According to DFT (PBEsol), Ca<sub>3</sub>IrC<sub>4</sub> (C2/m) (remark: without LO-TO splitting) has a highest zone-center phonon frequency of 1669 cm⁻¹.

According to DFT (r2SCAN), Ca1 F6 Si1 (R-3) (remark: without LO-TO splitting) has a highest zone-center phonon frequency of 714 cm⁻¹.

At the DFT (PBEsol) level, KVCl3 (P63/mmc) (remark: not the ground state; without LO-TO splitting) shows a highest zone-center phonon frequency of 341 cm⁻¹.

According to SevenNet-0 (machine-learned potential), Sc<sub>2</sub>Ru<sub>3</sub>Pt (R-3m) (remark: without LO-TO splitting) has a highest zone-center phonon frequency of 322 cm⁻¹.

At the GFN1-xTB (tight binding) level, 3R-MoSSe (remark: doubtful: it relaxed to a cell whose proportions differ from the given one's by over 8%; without LO-TO splitting) shows a highest zone-center phonon frequency of 361 cm⁻¹. Measurements on MoSSe (Janus 2H-type monolayer, P3m1) find a highest zone-centre phonon of 444 cm⁻¹ (monolayer, 10 K, Raman).

According to HSE12s, A15 Ta<sub>3</sub>Au (uniaxial strain ε = -0.5% along [001]) (remark: without LO-TO splitting) has a highest zone-center phonon frequency of 254 cm⁻¹.

According to PET-OMAD-S (machine-learned potential), PtPdIn (C2/m) (applied [010]–[001] shear of +1.8%) (remark: without LO-TO splitting) has a highest zone-center phonon frequency of 189 cm⁻¹.

According to DFT (r2SCAN), CaSc<sub>2</sub>O<sub>4</sub> (Cmcm) (remark: without LO-TO splitting) has a highest zone-center phonon frequency of 681 cm⁻¹.

According to DFT (r2SCAN), Sr<sub>2</sub>PtAl (R3m) (uniaxial strain ε = -1% along [11-20]) (remark: without LO-TO splitting) has a highest zone-center phonon frequency of 302 cm⁻¹.

At the r2SCAN+D3(BJ) level, LiRhS2 (P-3m1) (+1.5% shear strain between [0001] and [1-100]) (remark: without LO-TO splitting) shows a highest zone-center phonon frequency of 341 cm⁻¹.

According to PET-MAD-S 1.6 (machine-learned potential), La<sub>4</sub>Sc (R-3m) (under 1.5 GPa) (remark: without LO-TO splitting) has a highest zone-center phonon frequency of 138 cm⁻¹.

According to DFT (r2SCAN), Ta<sub>5</sub>W (P4/mmm) (remark: without LO-TO splitting) has a highest zone-center phonon frequency of 178 cm⁻¹.

At the hybrid DFT (HSE06) level, NiZnSi (Pmmm) (remark: without LO-TO splitting) shows a highest zone-center phonon frequency of 397 cm⁻¹.

According to r2SCAN+D4, Ca<sub>4</sub>N<sub>2</sub>ClI (R-3m) (remark: without LO-TO splitting) has a highest zone-center phonon frequency of 496 cm⁻¹.

At the PET-OMat-S (machine-learned potential) level, Ge<sub>3</sub>SeTe<sub>2</sub> (P3m1) (ε<sub>biax</sub> = +2.4% in the (0001) plane) (remark: without LO-TO splitting) shows a highest zone-center phonon frequency of 173 cm⁻¹.

According to rev-vdW-DF2, MgTl<sub>2</sub>O<sub>2</sub> (R-3m) (remark: without LO-TO splitting) has a highest zone-center phonon frequency of 467 cm⁻¹.

At the Stillinger-Weber (force field) level, CdHgZn<sub>2</sub>Se<sub>4</sub> (P3m1) (under 4 GPa) (remark: without LO-TO splitting) shows a highest zone-center phonon frequency of 340 cm⁻¹.

According to DFT (r2SCAN), PtNi<sub>3</sub> (R-3m) (remark: without LO-TO splitting) has a highest zone-center phonon frequency of 264 cm⁻¹.

At the MACE-MPA-0 (machine-learned potential) level, TiW<sub>5</sub>Sb<sub>2</sub> (P-4m2) (remark: without LO-TO splitting) shows a highest zone-center phonon frequency of 219 cm⁻¹.

According to DFT (r2SCAN), Ba2SrO3 (P-3m1) (remark: without LO-TO splitting) has a highest zone-center phonon frequency of 414 cm⁻¹.

According to DFT (r2SCAN), Cs2AgAuTiS4 (C222) (at 2 GPa) (remark: without LO-TO splitting) has a highest zone-center phonon frequency of 409 cm⁻¹.

At the EAM (force field) level, W5Ag (Cmmm) (-1% biaxial strain in the (001) plane) (remark: without LO-TO splitting) shows a highest zone-center phonon frequency of 229 cm⁻¹.

At the MACE-MPA-0 (machine-learned potential) level, AgGaSeTe (Cc) (at 6 GPa) (remark: doubtful: this method may have relaxed the cell to another structure than the given one; without LO-TO splitting) shows a highest zone-center phonon frequency of 248 cm⁻¹.

According to DFT (r2SCAN), Na3MoO3F3 (R3) (-4.5% biaxial strain in the (0001) plane, other dimensions held) (remark: without LO-TO splitting) has a highest zone-center phonon frequency of 950 cm⁻¹.